Formula & Space group & Case & Theory & Result & measured \\
\hline
LiCuNbO4 & C2/c & - & r2SCAN meta-GGA & cell volume per atom 11 Å³ per atom & - \\
orthorhombic HgBrCl & P2_12_12_1 & - & r2SCAN+rVV10 & cell volume per atom 30 Å³ per atom & - \\
hexagonal EuAlO(BO3) & P-6 & - & r2SCAN meta-GGA & cell volume per atom 11 Å³ per atom & - \\
tetragonal ordered Cs0.5K0.5TlS2 & I422 & - & r2SCAN meta-GGA & mass density 5.02 g/cc; E_compound − E_competing phases 40 meV per atom; cohesive energy 2.96 eV per atom & - \\
rhombohedral Cs2NaAu3Bi2 & R3m & - & r2SCAN+rVV10 & B0 18 GPa & - \\
trigonal ScSI & P3m1 & - & DFT (PBE) & E_form -1.6 eV per atom & - \\
orthorhombic LiO3 & Imm2 & compare: mixture & DFT (PBE) & PBE-optimized volume 10.32 Å³ per atom; GGA-PBE formation energy E_form -0.629 eV per atom; largest atom-resolved magnetic moment from GGA-PBE 0.22 μB & volume 9.78 Å³/atom (diffraction) \\
Rb2ZnS2 & Ibam & - & r2SCAN meta-GGA & cell volume per atom 29 Å³ per atom & - \\
rhombohedral KNi6Sn6 & R-3m & - & r2SCAN+rVV10 & cell volume per atom 20 Å³ per atom & - \\
rhombohedral MnGeF6 & R-3 & - & DFT (PBEsol) & cell volume per atom 13 Å³ per atom & - \\
rhombohedral LuAl(BO3)2 & R-3 & - & r2SCAN meta-GGA & net magnetization 0.0 μB/atom & - \\
cubic Mn6Pd3Pt7 & Pm-3m & - & r2SCAN meta-GGA & net magnetization 0.0 μB/atom & - \\
LiNdS2 & Pm & - & r2SCAN meta-GGA & cell volume per atom 23 Å³ per atom & - \\
orthorhombic LaSb2 & Cmce & - & DFT (PBE) & mass density 6.81 g/cc; E_compound − E_competing phases -7 meV per atom; cohesive energy 4.09 eV per atom; electronic density of states at the Fermi level N(EF) 0.34 per eV per atom & - \\
monoclinic MnO2 & C2/m & - & r2SCAN+U & cell volume per atom 15 Å³ per atom & MnO2 (P42/mnm): volume 9.21 Å³/atom (diffraction) \\
Na2CuV2F14 & C2 & - & HSE06+D3 & cell volume per atom 13 Å³ per atom & - \\